First-principles data

crystal; symmetry; system; experiment; functional; V/N [Å³ per atom]
PtReS4; P2/m, monoclinic; at 1 GPa; -; rev-vdW-DF2; 17.7
wurtzite InN; P6_3mc, hexagonal; +3% uniaxial strain along [0001]; unstrained InN (P63mc): volume = 15.39 Å³/atom (diffraction); GGA-PBE; 16.3
NiAs-type MnSb; P6_3/mmc, hexagonal; +2% biaxial strain in the (0001) plane; unstrained MnSb (P63/mmc): volume = 21.26 Å³/atom (diffraction); SevenNet-0 (machine-learned potential); 20.9
N2SrZn2; P2/m, monoclinic; +0.8% uniaxial strain along [100]; -; optB88-vdW; 15.1